At the r2SCAN+rVV10 level, PbSb2Te4 (space group #166) (remark: doubtful: it includes the strain energy of another functional's geometry) shows a formation energy of -0.2 eV per atom.

At the PBEsol level, a film with its surfaces parallel to the (110) planes of gallium bismuthide (approximately 9 Å thick, with As on the outermost Bi sites) shows a mean distance to the nearest neighbour of 2.556 Å, a height between the outermost atoms of 6.558 Å and a distance from a replaced site to the nearest atom of the rest of the film of 2.458 Å.

At the PBEsol level, Ge3Si (space group #156) shows a lattice constant a of 7.935 Å and a lattice constant c of 13.00 Å.

At the AM05 level, the (010) surface of marcasite-type osmium diphosphide (space group #58) (d_slab = 17.7 Å) shows an ionization potential of 5.3 eV.

At the PBEsol level, the (110) surface of Fe (space group Fm-3m) (10.8 Å film) (remark: doubtful) shows a density of states within about 0.2 eV of the Fermi level of 1.838 states/eV per atom.

At the PBE+rVV10L level, the (010) surface of RbYCdAs2 (rubidium yttrium cadmium arsenide) (space group #36) (d_slab = 7.5 Å) shows an electron affinity of 3.1 eV.

At the PBE level, PbSiGe2 (space group #31) shows a volume of 27 Å³ per atom.

At the PBE level, Fe substituting for Pt in Ir2PtCu2Al3 (space group Cmm2) (1 in 4) shows a substitution energy of 0.7 eV.

At the PBE0@PBE level, the (110) surface of zinc-blende ZnS (space group F-43m) (13.3 Å film) shows a calculated band gap of 4.3 eV. Experiment gives bulk ZnS (sphalerite, F-43m) a band gap of 3.54 eV (298 K).

At the PBE level, the (10-11) surface of ilmenite sodium antimonate (d_slab = 13.5 Å) shows a mean distance to the nearest neighbour of 2.056 Å, a distance between the film's outermost nuclei of 13.16 Å and a shortest distance between two atoms of 1.867 Å.

At the PBEsol level, the (001) surface of iron monoboride (space group #63) (d_slab = 7.4 Å) shows a density of states within about 0.2 eV of the Fermi level of 0.801 states/eV per atom, a spin polarisation near the Fermi level of -62.06 % and a largest spin moment on one atom of 1.672 μB.

At the PBEsol+D3 level, an ultrathin sheet of In3AlGa2S3Se3 (space group #8) (1-layer) (remark: doubtful) shows an electron affinity of 4.2 eV.

At the PBEsol level, an ultrathin sheet of Hf2Zr2Se5S3 shows a formation energy of -1.4 eV per atom.

At the SevenNet-0 (machine-learned potential) level, the (110) surface of RuFe2Ni (space group P4/mmm) (4.2 Å film) shows a surface energy of 1.6 J/m².

According to PBEsol, an ultrathin sheet of WMoO6 (tungsten molybdenum oxide) (space group #6) (1-layer) (remark: doubtful) has an ionization potential of 8.0 eV.

At the PBE+D3(BJ) level, Bi-site Sn (site 6 of 6) in Bi2TeSe (space group #156) (16.7% Sn substitution) shows a lattice constant a of 4.258 Å, a lattice constant c of 23.55 Å, a mean distance from the doped site to its 6 nearest neighbours of 3.146 Å and a change in volume per atom of -1.389 %.

According to PBE, Na2CuAgCo4O8 (space group #2) (remark: doubtful: it includes the strain energy of another functional's geometry) has an energy of mixing from NaAgCo2O4 and NaCuCo2O4 in the C2/m structure of 8.386 meV/atom.

According to MACE-MPA-0 (machine-learned potential), tetragonal silver(II) oxide (remark: doubtful: it relaxed to a cell whose proportions differ from the given one's by over 8%) has a formation energy of -0.2 eV per atom. In experiments on Ag2O2 (P21/c), the formation enthalpy is -5.8 kcal/mol, or -0.0629 eV/atom (298 K).

According to LDA, the (10-10) surface of wurtzite BeO (space group P63mc) (4.7 Å film) has an electron affinity of 0.6 eV. As measured, BeO (P63mc) has an electron affinity of 1.5 eV.

At the HSE06 level, an ultrathin sheet of copper indium telluride (space group #115) (2L) shows a calculated smallest direct gap of 1.281 eV. Experimentally, bulk CuInTe2 (I-42d) has a band gap of 0.95 eV.

According to LDA (VWN), the (110) surface of magnesium oxide (space group #225) (d_slab = 9.0 Å) (remark: doubtful: it includes the strain energy of another functional's geometry) has a surface energy of 2.4 J/m². As measured, MgO (Fm-3m) has a mean surface energy of 1 J/m² (298 K).

At the HSE06 level, a neutral Se antisite on the W site (next to 6 S) in W2S3Se (space group #156) (supercell size: 24 atoms) shows a calculated gap between filled and empty levels of 0.649 eV.

At the PBEsol level, the (010) surface of TaW3Ag intermetallic (space group #8) (d_slab = 6.8 Å) shows a calculated band gap of 0.0 eV.

According to rev-vdW-DF2, an ultrathin sheet of HfPtS2Te2 (space group #6) (2L) has a mean distance to the nearest neighbour of 2.544 Å, a height between the outermost atoms of 9.735 Å and a mean spacing of the layers of 6.265 Å.